DFT results

FeCo4Ni(11-20) surface (P3m1, no. 156), 3.7 Å thick film by hybrid DFT (HSE06) (remark: doubtful: the run may have ended in a false, metastable or unconverged electronic or spin state) → largest atomic spin magnetic moment 3.328 μB
Hf2NbC3 (P-3m1, no. 164), Ti_Nb, 1 out of 4 by DFT (r2SCAN) → unit-cell edge length a 3.233 Å, unit-cell edge length c 7.927 Å, average distance from the dopant site to its 6 nearest neighbors 2.247 Å, volume change per atom -0.618 %
TlPbBr3 (Cmcm), (100) surface, 8.7 Å film by r²SCAN+rVV10 → conduction band minimum below the vacuum level 2.99 eV
TiPd2 (I4/mmm, no. 139), W_Pd, 1 out of 18 by r²SCAN+D3(BJ) → electronic density of states near the Fermi level (within about 0.4 eV) 0.668 states/eV per atom
TiNb, (110) film, about 10 Å thick, with Ga for the outermost Nb by OFR2 → computed energy gap 0.00 eV
Y6SbTe3S2(010) surface (C2/m, no. 12), 6.2 Å thick film by hybrid DFT (HSE06) → computed energy gap 0.00 eV
CuCdAlTe3 (Cm, no. 8), Pb_Cu, 1 out of 6 by GAM (remark: doubtful: it includes the strain energy of another functional's geometry) → energy of substitution 0.87 eV
FeCo2Pt (P4mm, no. 99) by DFT (PBEsol) → average volume per atom 12.0 Å^3/atom
Hf2Zr3MoN6 (P31m, no. 157), neutral Mo_Hf, 36-atom supercell by WC → electronic density of states near the Fermi level (within about 0.4 eV) 0.385 states/eV per atom
Sc5GaN6 (C2/m), (010) surface, 9.4 Å film by DFT-LDA → computed energy gap 0.87 eV
Hf3Ni2Si4 (C2/m, no. 12), Al_Si (3-fold site), 1 out of 12 by DFT-LDA → electronic density of states near the Fermi level (within about 0.4 eV) 0.399 states/eV per atom
BaMoO4 (I41/amd, no. 141), P_O, 1 out of 32 by DFT (r2SCAN) → total magnetization of the cell 1 μB, largest atomic spin magnetic moment 0.417 μB
BaZn2Al(11-20) surface (R3m, no. 160), 8.7 Å thick film by DFT (PBEsol) → specific surface energy 0.72 J/m^2
AlB2As3 (I-4m2, no. 119) by hybrid DFT (HSE06) → computed energy gap 1.36 eV
Sr2CuP2O8 (C2/m, no. 12), neutral O_i, 26-atom supercell by r²SCAN+D3(BJ) (remark: not the ground state) → computed maximum gap around the Fermi energy 2.673 eV, computed energy gap between occupied and unoccupied states 1.327 eV
tetragonal SiS2 (I-42d), Ir substituting for Si, 1 in 8 by DD-r²SCANH (remark: doubtful: the run may have ended in a false, metastable or unconverged electronic or spin state) → computed energy gap between occupied and unoccupied states 0.000 eV
Ru4Pt (P63/mmc, no. 194), Au_Pt, 16.7% Au-doped by DFT (PBEsol) → electronic density of states near the Fermi level (within about 0.4 eV) 0.925 states/eV per atom
SrZnO2 (P3121), neutral Sr vacancy, 36-atom cell by DFT (PBEsol) → total magnetization of the cell 1.98 μB, largest atomic spin magnetic moment 0.148 μB
MnFeCoSi (F-43m, no. 216) by DFT (r2SCAN) → net spin moment 1.00 Bohr magnetons per atom; vs observed: saturation moment per atom 1.025 μB (5 K, SQUID magnetometry)
La4PdAg3 (P4/mmm, no. 123), Pt_Ag (14-fold site), 1 out of 12 by DFT (PBEsol) → electronic density of states near the Fermi level (within about 0.4 eV) 0.965 states/eV per atom
Pd5CuAl6 (P2/m, no. 10), neutral H_i, 24-atom cell, chemical potentials of the pure elements by DFT (PBEsol) → E_f 0.76 eV
L21 ScNi2Ga(110) surface, 8.4 Å thick film by hybrid DFT (HSE06) → work function φ 3.74 eV
Cr4SnSe8 (F-43m, no. 216), neutral Sn_Cr, 26-atom cell, chemical potentials of the pure elements by PET-OMat-S (machine-learned potential) → E_f 0.50 eV
Fe3SnGe (R-3m), (10-11) surface, 8.5 Å film by DFT (PBEsol) → electronic density of states near the Fermi level (within about 0.2 eV) 0.790 states/eV per atom, electron spin polarization in an energy window around EF -8.08 %, largest atomic spin magnetic moment 2.175 μB